CaCu2Ga (R-3m), on the lattice of CaCu2Al by MACE-MPA-0 (machine-learned potential) → C<sub>44</sub> 14.04 GPa, Poisson's ratio (Voigt–Reuss–Hill average) 0.264, polycrystalline longitudinal elastic wave velocity v<sub>l</sub> 4.068 km/s, polycrystalline shear wave velocity 2.304 km/s, θ<sub>D</sub> from elastic constants 282.8 K
orthorhombic W<sub>2</sub>Si<sub>3</sub>C<sub>5</sub> (#44), uniaxially strained by -1.5% along [010] by r2SCAN → electronic density of states near the Fermi level (within about 0.2 eV) 0.371 states/eV per atom, ΔE vs. the undeformed cell 2.481 meV/atom, longitudinal stress in uniaxial tension (+) or compression (−) -4.607 GPa
triclinic C<sub>6</sub>H<sub>8</sub>Al<sub>2</sub>O<sub>4</sub> (#2), uniaxially strained by -1% along [001] by rVV10 (remark: doubtful) → direction-averaged hole mass m<sub>h</sub> (harmonic mean) 1.240 m_e
monoclinic ScLaRu<sub>2</sub>O<sub>6</sub> (#12) by MACE-MPA-0 (machine-learned potential) → bulk elastic modulus 173 GPa
Nb2Cr3N5 (P-6m2) by PET-OMat-S (machine-learned potential) (remark: without LO-TO splitting) → highest Γ-point phonon frequency 609 cm⁻¹
monoclinic Ni<sub>3</sub>CoSn<sub>3</sub> (#8) by HSE06 → calculated energy band gap 0.00 eV
orthorhombic Co<sub>2</sub>Ag<sub>3</sub>Cu<sub>3</sub> (#38) by PBEsol → ΔH<sub>f</sub> 0.27 eV atom⁻¹
trigonal Ba<sub>3</sub>CaSn<sub>2</sub>O<sub>8</sub> (#164) by MACE-MPA-0 (machine-learned potential) (remark: without LO-TO splitting) → highest Γ-point phonon frequency 719 cm⁻¹
monoclinic Sn<sub>2</sub>H<sub>2</sub>Cl<sub>4</sub> (#14) by PBEsol+D3(BJ) → calculated energy band gap 3.23 eV
Mg3LuAl2N3O3 (C2/m) by AM05 → m<sub>e</sub>* 0.27 m_e
thiogallate-type cadmium aluminum selenide by r2SCAN → a 5.821 Å, c 10.76 Å, density 4.393 g cm⁻³, ⟨d<sub>NN</sub>⟩ 2.436 Å, smallest first-neighbour distance of aluminum 2.398 Å, maximum first-shell bond length around aluminum 2.399 Å; vs experimental value: a = 5.747, c = 10.68 Å (defect chalcopyrite, 298 K), density = 4.54 g/cm³ (defect chalcopyrite)
orthorhombic OsSbP (#31) by PBEsol → bulk elastic modulus 178 GPa
tetragonal Sr<sub>2</sub>AgAuBi<sub>2</sub> (#115) by PET-OMat-S (machine-learned potential) → cell volume per atom 31.1 Å³/atom
rhombohedral mercury(II) sulfide (#160) by r2SCAN+rVV10 → cell volume per atom 25.6 Å³/atom; vs experimental value: HgS (F-43m): volume = 25.05 Å³/atom (diffraction)
W3TaB4 (Amm2) by r2SCAN → a 6.209 Å, lattice parameter b 3.195 Å, c 8.527 Å, density 15.23 g cm⁻³, ⟨d<sub>NN</sub>⟩ 2.098 Å, smallest first-neighbour distance of tungsten 2.324 Å
MgAuF5 (P-1) by v2-sregTM (remark: doubtful) → m<sub>e</sub>* 3.44 m_e
cubic FeIn<sub>4</sub> (#229) by PBEsol+SOC → electronic density of states near the Fermi level (within about 0.2 eV) 0.964 states/eV per atom
trigonal Ge<sub>2</sub>SnSSe<sub>2</sub> (#164) by PET-MAD-S 1.6 (machine-learned potential) → bulk elastic modulus 57 GPa
triclinic Zn<sub>3</sub>SnHg<sub>2</sub>S<sub>6</sub> (#1), uniaxially strained by -2.4% along [100] by r2SCAN → cell volume per atom 23.4 Å³/atom
rhombohedral In<sub>7</sub>P<sub>2</sub>As<sub>3</sub>Sb<sub>2</sub> (#160), uniaxially strained by +1.5% along [0001] by r2SCAN → mean transverse normal strain -0.333 %
trigonal AcAuTeO<sub>6</sub> (#149), at the lattice parameters of AcCuTeO<sub>6</sub> by PBEsol+SOC (remark: doubtful: a missing or small moment may come from starting with too little spin, or none) → electronic density of states near the Fermi level (within about 0.2 eV) 0.903 states/eV per atom
monoclinic Zr<sub>3</sub>Pd<sub>2</sub>Ni<sub>2</sub>Bi<sub>2</sub>As<sub>2</sub> (#6) by PET-OMat-S (machine-learned potential) → lowest zone-center optical phonon frequency (negative if imaginary) 57.56 cm⁻¹
hexagonal Y<sub>3</sub>NiZn<sub>2</sub>Al<sub>3</sub> (#189), uniaxially strained by -1% along [0001] by MACE-MPA-0 (machine-learned potential) → cell volume per atom 19.8 Å³/atom
rhombohedral LuAlB<sub>2</sub>O<sub>6</sub> (#148) by PBEsol → lowest zone-center optical phonon frequency (negative if imaginary) 136.6 cm⁻¹, lowest photon energy hν with α ≥ 10 μm⁻¹ 6.292 eV, optical reflectance for 589 nm light 9.713 %, index of refraction n for 589 nm light 1.905, extinction coefficient κ (λ = 589 nm) 0.000, index of refraction n for 193 nm light 2.545
tetragonal Zr<sub>6</sub>OsNi (#139) by r2SCAN → density 8.258 g cm⁻³, ⟨d<sub>NN</sub>⟩ 2.895 Å, a 4.624 Å, c 14.97 Å, avg. NN distance at the Os site (8 neighbors) 2.811 Å
orthorhombic Sc<sub>4</sub>SeS<sub>3</sub> (#65) by M11-L → electronic density of states near the Fermi level (within about 0.2 eV) 0.589 states/eV per atom
trigonal Sn<sub>2</sub>SiSSe<sub>5</sub> (#156) by LAK → m<sub>e</sub>* 0.51 m_e
triclinic C<sub>2</sub>H<sub>6</sub>N<sub>10</sub>O<sub>2</sub> (#2), P = 4 GPa by GLLB-SC → calculated energy band gap 4.49 eV
orthorhombic carbon bisulfide (#64), +4.5% biaxial strain parallel to (010) by r2SCAN+D3(BJ) → ΔE vs. the undeformed cell 2.381 meV/atom, direction-averaged in-plane stress σ<sub>ip</sub> (positive for tension) 0.291 GPa
tetragonal Sc<sub>2</sub>RePt<sub>3</sub>Si<sub>4</sub> (#115) by HSE06 → ΔH<sub>f</sub> -0.97 eV atom⁻¹
gamma-dinickel orthosilicate, uniaxially strained by -1.5% along [111] by HSE06 (remark: doubtful: two programs disagree under PBEsol) → calculated energy band gap 4.55 eV
trigonal In<sub>2</sub>AlN<sub>2</sub>As (#156), +1% biaxial strain parallel to (0001) by PBEsol → direction-averaged in-plane stress σ<sub>ip</sub> (positive for tension) 1.760 GPa